Computed values

## YMn6Ge6 (P6/mmm)
r2SCAN results
cell parameter a: 5.164 Å
lattice parameter c: 8.185 Å
observed: a = 5.233, c = 8.153 Å

## tetragonal Zr₂O (P4₂/mnm), (001)-oriented surface, 6.5 Å film
r²SCAN+D3(BJ)-ATM results
surface energy: 2.1 J/m2

## tetragonal Sc₄Ge₂N (I4/mmm), carbon-on-nitrogen substitution, 1 in 5
HSE06 results
average DOS within approximately ±0.4 eV of the Fermi level: 0.531 states/eV per atom

## cubic VNi₂Ga (Fm3̄m), (110)-oriented surface, 8.1 Å film
LDA results
WF: 4.8 eV

## tetragonal Mo₃Cr (P4/mmm)
HISS results
calculated band gap E_g: 0.0 eV

## Au3Cu4InSn8 (P3m1), neutral Sn vacancy (site 4 of 8), 48-atom cell
r2SCAN results
average DOS within approximately ±0.4 eV of the Fermi level: 0.391 states/eV per atom

## cubic Ta₃Ru (Pm3̄n), palladium-on-ruthenium substitution, 1 in 8
r2SCAN results
cell parameter a: 5.139 Å
average distance from the dopant site to its 12 nearest neighbors: 2.902 Å
ΔV/V (per-atom volumes): 0.252 %

## hexagonal HfAuAl (P6̄2m)
HSE06 results
calculated band gap E_g: 0.0 eV

## Pb3SSeTe (C2/m)
PBEsol results
remark: doubtful: the gap is so narrow that the bands may be inverted
hole effective mass m_h* harmonically averaged over directions: 0.108 m_0

## rhombohedral Ni₃S₂
r2SCAN results
calculated band gap E_g: 0.0 eV
observed: band gap 0 eV (a metal, no gap)

## tetragonal Ti₅Pd (P4/mmm), neutral interstitial titanium, 24-atom cell
HISS results
average DOS within approximately ±0.4 eV of the Fermi level: 0.624 states/eV per atom

## BaRhCu₂, (112̄0)-oriented slab, about 8 Å thick (on the ordered crystal's own axes), with Ni for the outermost Cu
PBEsol results
average nearest-neighbor distance ⟨d_NN⟩: 2.534 Å
vertical distance between the top and bottom atoms: 6.683 Å
nearest-neighbour distance from a substitution site to the rest of the slab: 2.359 Å